Calculated properties

Task: estimate the PET-MAD-S 1.6 (machine-learned potential) result for RbKGaF₅ in Pmmm, orthorhombic.
Answer: volume 17.7 Å³ per atom

Task: estimate the PBEsol result for Ta₃Mo₃Ge₂Si in P6̄2m, hexagonal.
Answer: volume 15.4 Å³ per atom

Task: estimate the r2SCAN+SOC result for Hf₂V₂C₃ in I4/mmm, tetragonal.
Answer: volume 12.1 Å³ per atom

Task: estimate the PET-OMAD-S (machine-learned potential) result for RhAl₇ in P4/mmm, tetragonal.
Answer: volume 15.2 Å³ per atom

Q: What does LDA give for tetragonal barium peroxide?
A: The volume is 15.4 Å³ per atom.
Experiment gives it a volume of 16.52 Å³/atom (diffraction).

Task: estimate the PBEsol result for NbCuSn in P63/mmc.
Answer: volume 16.6 Å³ per atom

Q: What does PET-OMat-S (machine-learned potential) give for AuAg₄In₃ in P6̄m2, hexagonal?
A: The volume is 21.1 Å³ per atom.

Q: What does PET-OMAD-S (machine-learned potential) give for Nb2W5 in R-3m?
A: The volume is 16.2 Å³ per atom.

Q: What does vdW-DF3-opt2 give for Zr₄RhIn in P4/mmm, tetragonal?
A: The volume is 20.8 Å³ per atom.

Task: estimate the PBEsol result for Lu₃N₂ in R3̄m, rhombohedral.
Answer: volume 16.1 Å³ per atom

Task: estimate the HSE06 result for BaCuGaSn₂ in I4mm, tetragonal.
Answer: volume 24.9 Å³ per atom

Task: estimate the r²SCAN result for ordered Sn₀.₅Ge₀.₅O₂ in I4̄m2, tetragonal.
Answer: volume 12.0 Å³ per atom

Q: What does revTPSS give for CsAlO2 in I41/amd?
A: The volume is 16.9 Å³ per atom.
In the lab, CsAlO2 (Fd-3m) shows a volume of 16.60 Å³/atom (diffraction).

Task: estimate the vdW-DF2 result for Pb₃Si₂C₃ in Fmm2, orthorhombic.
Answer: volume 22.9 Å³ per atom

Task: estimate the r²SCAN result for zinc-blende magnesium selenide (+1.2% biaxial strain in the (111) plane).
Answer: volume 26.7 Å³ per atom

Q: What does PET-MAD-S 1.6 (machine-learned potential) give for Tl₂ZrF₆ in P3̄m1, trigonal (at 5 GPa)?
A: The volume is 15.4 Å³ per atom.